silicon arsenide in R3m; B1WC; computed direct gap Eg,dir: 2.339 eV [experimental value: SiAs (C2/m): band gap = 1.45 eV (powder, diffuse reflectance)]
Cd3BeS4 in I-42m; PBEsol; elastic constant C13: 59.67 GPa; elastic constant C33: 88.22 GPa; elastic constant C44: 33.95 GPa; Poisson's ratio νH in the Hill approximation: 0.341; longitudinal acoustic velocity (polycrystalline average): 4.735 km s⁻¹; transverse acoustic velocity vT in polycrystalline form: 2.324 km s⁻¹
Co4NbB2 in Cmmm, ferromagnetic configuration; PBEsol; net magnetic moment μ: 0.33 Bohr magnetons per atom
RhMo3V4 in P4/mmm; TM; DOS within ~0.2 eV of EF: 0.901 states/eV per atom
double perovskite MoMnBa2O6; PBEsol (remark: doubtful); V/N: 12.7 A^3/atom [experimental value: volume = 13.69 Å³/atom (diffraction)]
AgBaNaGeS4 in I-4; PBEsol; ΘD (elastic): 228.2 K
In2Sc2YN5 in R3m; r2SCAN; a-axis length: 3.310 Å; c lattice constant: 39.74 Å; ρ: 6.320 g/cc; ⟨dNN⟩: 2.305 Å
HfLi4S4 in I-42m; PET-OMAD-S (machine-learned potential); E_f: -1.35 eV atom⁻¹